Calculated properties

Sn2ZrSiO6 [Amm2, #38] by r2SCAN+rVV10 (remark: doubtful: it includes the strain energy of another functional's geometry) -> heat of formation -2.50 eV/atom
ordered HfGe0.5Si1.5 [C2, #5] by MS2 (remark: doubtful: it includes the strain energy of another functional's geometry) -> heat of formation -0.43 eV/atom
Mn2CoNi [Pmmm, #47] by PBEsol -> heat of formation -0.03 eV/atom
Na2NiO2 [I4/mmm, #139] by PBE -> heat of formation -1.14 eV/atom
copper(II) selenide [P4/nmm, #129] by PET-MAD-S 1.6 (machine-learned potential) (remark: doubtful: it includes the strain energy of another functional's geometry) -> heat of formation -0.12 eV/atom [observed: CuSe (P63/mmc): formation enthalpy = -39.6 kJ/mol (at 298 K, by calorimetry)]
CrFeCo2P2 [P-62m] by PBEsol (remark: doubtful: it includes the strain energy of another functional's geometry) -> heat of formation -0.63 eV/atom
Y4PO4Cl [P2/m, #10] by rSCAN (remark: doubtful: it includes the strain energy of another functional's geometry) -> heat of formation -3.36 eV/atom
Ba3Zr2O7 [I4/mmm] by r2SCAN -> heat of formation -3.48 eV/atom
LiH4GaO4 [P2/m, #10] by MACE-MPA-0 (machine-learned potential) (remark: doubtful: it includes the strain energy of another functional's geometry) -> heat of formation -1.50 eV/atom
In5GaN6 [P31m, #157] by PBEsol -> heat of formation -0.08 eV/atom
ordered Ge0.5Si0.5O2 [I-4, #82] by r2SCAN -> heat of formation -2.37 eV/atom
ZrTaCSi [R3m, #160] by r2SCAN -> heat of formation -0.59 eV/atom
TaMoW2CN3 [P3m1] by PBE -> heat of formation -0.41 eV/atom
Pb3Zn3S5Te [P3m1] by PET-OMAD-S (machine-learned potential) -> heat of formation -0.44 eV/atom
Mo3ReS4Se4 [P-6m2, #187] by LDA (remark: doubtful: it includes the strain energy of another functional's geometry) -> heat of formation -0.76 eV/atom
BaZnPF [P4/nmm] by LAK -> heat of formation -2.15 eV/atom